| Compound | Space group | Theory | Result | experiment |
|---|---|---|---|---|
| CeRu2Si2 | I4/mmm | optB88-vdW | isotropic shear modulus 73.8 GPa; isotropic Young's modulus 189 GPa; isotropic Poisson's ratio 0.281; elastic constant C11 243 GPa; elastic constant C12 138 GPa; elastic constant C13 83.7 GPa | C11 = 214.5 GPa (tetragonal ThCr2Si2-type, 300 K, elastic constants reported in earlier work), C12 = 67 GPa (tetragonal ThCr2Si2-type, 300 K, elastic constants reported in earlier work), C13 = 80.6 GPa (tetragonal ThCr2Si2-type, 300 K, elastic constants reported in earlier work) |
| lanthanum orthophosphate | P21/c | HSEsol | isotropic shear modulus 56.8 GPa; isotropic Young's modulus 147 GPa; isotropic Poisson's ratio 0.297; elastic constant C11 267 GPa; elastic constant C12 75.9 GPa; elastic constant C13 72.9 GPa | shear modulus = 58 GPa (polycrystal), Young's modulus = 133 GPa (polycrystal), Poisson's ratio = 0.28 (monazite) |
| kagome-staircase nickel orthovanadate | - | PBE0 | isotropic shear modulus 71.3 GPa; isotropic Young's modulus 183 GPa; isotropic Poisson's ratio 0.284; elastic constant C11 224 GPa; elastic constant C12 91.5 GPa; elastic constant C13 91.5 GPa | - |
| filled skutterudite Fe4CeP12 | - | r²SCANh | isotropic shear modulus 149 GPa; isotropic Young's modulus 344 GPa; isotropic Poisson's ratio 0.154; elastic constant C11 376 GPa; elastic constant C12 60.7 GPa; elastic constant C13 60.7 GPa | - |
| monoclinic copper germanium sulphide | - | revPBE | isotropic shear modulus 32.2 GPa; isotropic Young's modulus 82.9 GPa; isotropic Poisson's ratio 0.287; elastic constant C11 120 GPa; elastic constant C12 42.1 GPa; elastic constant C13 34.8 GPa | - |
| α-Ti | P63/mmc | SCAN | isotropic shear modulus 53.7 GPa; isotropic Young's modulus 140 GPa; isotropic Poisson's ratio 0.303; elastic constant C11 195 GPa; elastic constant C12 83.5 GPa; elastic constant C13 78.6 GPa | shear modulus = 44.8 GPa (polycrystal, annealed), Young's modulus = 106 GPa (tensile), Poisson's ratio = 0.32 (commercially pure), C11 = 162 GPa (hcp, single crystal), C12 = 92 GPa (α, hexagonal close-packed, single crystal, 298 K, adiabatic), C13 = 69 GPa (hcp) |
| rocksalt hafnium monocarbide | Fm-3m | PBE0 | isotropic shear modulus 205 GPa; isotropic Young's modulus 482 GPa; isotropic Poisson's ratio 0.177; elastic constant C11 536 GPa; elastic constant C12 105 GPa; elastic constant C13 105 GPa | shear modulus = 193 GPa (300 K), Young's modulus = 410 GPa (reference value at or below room temperature), Poisson's ratio = 0.166 (NaCl type, 298 K, sample density 11.94 g/cm3, not fully dense), C11 = 500 GPa (B1 NaCl, 298 K), C12 = 114 GPa (B1 NaCl, 298 K) |
| orthorhombic calcium tin oxide | - | SCAN | isotropic shear modulus 89.9 GPa; isotropic Young's modulus 229 GPa; isotropic Poisson's ratio 0.272; elastic constant C11 311 GPa; elastic constant C12 104 GPa; elastic constant C13 125 GPa | shear modulus = 88 GPa (powder, ultrasonic interferometry) |
| dicalcium ferrite | Pnma | PBE0 | isotropic shear modulus 62.2 GPa; isotropic Young's modulus 162 GPa; isotropic Poisson's ratio 0.304; elastic constant C11 217 GPa; elastic constant C12 94.1 GPa; elastic constant C13 93.1 GPa | - |
| manganese tetraboride | P21/c | BLYP | isotropic shear modulus 220 GPa; isotropic Young's modulus 507 GPa; isotropic Poisson's ratio 0.151; elastic constant C11 468 GPa; elastic constant C12 73.2 GPa; elastic constant C13 77.3 GPa | - |
| cobalt monophosphide | Pnma | PBE+U | isotropic shear modulus 106 GPa; isotropic Young's modulus 267 GPa; isotropic Poisson's ratio 0.260; elastic constant C11 349 GPa; elastic constant C12 117 GPa; elastic constant C13 105 GPa | - |
| Ca2MgSi2O7 | P-421m | B3LYP | isotropic shear modulus 33.6 GPa; isotropic Young's modulus 89.7 GPa; isotropic Poisson's ratio 0.334; elastic constant C11 144 GPa; elastic constant C12 92.3 GPa; elastic constant C13 46.7 GPa | C11 = 175 GPa (295 K, piezoelectric resonance), C13 = 66 GPa (295 K, piezoelectric resonance) |
| cubic RbBH4 | F-43m | PBE+D3 | isotropic shear modulus 8.33 GPa; isotropic Young's modulus 21.0 GPa; isotropic Poisson's ratio 0.257; elastic constant C11 35.5 GPa; elastic constant C12 3.8 GPa; elastic constant C13 3.8 GPa | - |
| TbIG | Ia-3d | r²SCAN+rVV10 | isotropic shear modulus 76.7 GPa; isotropic Young's modulus 200 GPa; isotropic Poisson's ratio 0.307; elastic constant C11 279 GPa; elastic constant C12 120 GPa; elastic constant C13 120 GPa | - |
| matlockite-type SrClF | P4/nmm | LAK | isotropic shear modulus 28.9 GPa; isotropic Young's modulus 74.7 GPa; isotropic Poisson's ratio 0.293; elastic constant C11 101 GPa; elastic constant C12 32.3 GPa; elastic constant C13 47.5 GPa | C11 = 93.8 GPa (ultrasonic and Brillouin scattering), C12 = 29.6 GPa (ultrasonic and Brillouin scattering) |
| body-centered cubic molybdenum | - | PBEsol | isotropic shear modulus 127 GPa; isotropic Young's modulus 331 GPa; isotropic Poisson's ratio 0.304; elastic constant C11 500 GPa; elastic constant C12 173 GPa; elastic constant C13 173 GPa | shear modulus = 126.9 GPa (polycrystal, 97.3% dense, ultrasonic interferometry with X-ray diffraction to 12 GPa), Young's modulus = 325 GPa (bcc, 298 K), Poisson's ratio = 0.3, C11 = 460 GPa (bcc, single crystal, 298 K), C12 = 176 GPa (bcc, single crystal, 298 K) |
| A15 trivanadium silicide | - | optB86b-vdW | isotropic shear modulus 46.5 GPa; isotropic Young's modulus 130 GPa; isotropic Poisson's ratio 0.394; elastic constant C11 239 GPa; elastic constant C12 186 GPa; elastic constant C13 186 GPa | Young's modulus = 213 GPa (ultrasonic), Poisson's ratio = 0.298, C11 = 287.3 GPa (A15, single crystal, 298 K), C12 = 151 GPa (A15, single crystal, 77 K) |
| periclase (magnesia) | - | r²SCAN+rVV10 | isotropic shear modulus 138 GPa; isotropic Young's modulus 326 GPa; isotropic Poisson's ratio 0.180; elastic constant C11 321 GPa; elastic constant C12 94.3 GPa; elastic constant C13 94.3 GPa | shear modulus = 130 GPa (periclase, 298 K), Young's modulus = 310 GPa (ceramic, 298 K), Poisson's ratio = 0.18 (cubic), C11 = 286 GPa (single crystal, 298 K, adiabatic), C12 = 95.1 GPa (periclase, single crystal, 298 K) |
| skutterudite cobalt triphosphide | - | vdW-DF3-opt2 | isotropic shear modulus 120 GPa; isotropic Young's modulus 285 GPa; isotropic Poisson's ratio 0.191; elastic constant C11 327 GPa; elastic constant C12 67.2 GPa; elastic constant C13 67.2 GPa | - |
| CuSiO3·H2O | R-3 | PBEsol | isotropic shear modulus 40.9 GPa; isotropic Young's modulus 107 GPa; isotropic Poisson's ratio 0.309; elastic constant C11 151 GPa; elastic constant C12 69.8 GPa; elastic constant C13 58.0 GPa | - |
| rutile FeF2 | P42/mnm | PBEsol | isotropic shear modulus 38.5 GPa; isotropic Young's modulus 103 GPa; isotropic Poisson's ratio 0.340; elastic constant C11 170 GPa; elastic constant C12 68.4 GPa; elastic constant C13 75.2 GPa | C11 = 121.1 GPa (298 K), C12 = 98.72 GPa (1.5 K), C13 = 93 GPa (at 1.5 K) |
| B1 sodium fluoride | - | optB86b-vdW | isotropic shear modulus 32.8 GPa; isotropic Young's modulus 80.2 GPa; isotropic Poisson's ratio 0.222; elastic constant C11 106 GPa; elastic constant C12 19.3 GPa; elastic constant C13 19.3 GPa | shear modulus = 31 GPa (polycrystal, 298 K), Young's modulus = 76 GPa, Poisson's ratio = 0.234 (298.15 K), C11 = 96 GPa (single crystal, 298 K, adiabatic), C12 = 24.3 GPa (villiaumite, single crystal, 298 K) |
| beta-lithium gallium oxide | - | SCAN | isotropic shear modulus 51.6 GPa; isotropic Young's modulus 133 GPa; isotropic Poisson's ratio 0.290; elastic constant C11 197 GPa; elastic constant C12 84.9 GPa; elastic constant C33 173 GPa | - |
| elemental sodium | Im-3m | vdW-DF2 | isotropic shear modulus 2.65 GPa; isotropic Young's modulus 7.16 GPa; isotropic Poisson's ratio 0.354; elastic constant C11 9.0 GPa; elastic constant C12 7.8 GPa; elastic constant C13 7.8 GPa | shear modulus = 1.7 GPa (295 K, acoustic), Young's modulus = 6.8 GPa (bcc), Poisson's ratio = 0.34 (bcc, 298 K), C11 = 7 GPa (bcc, single crystal, 298 K), C12 = 6.1 GPa (single crystal, 300 K) |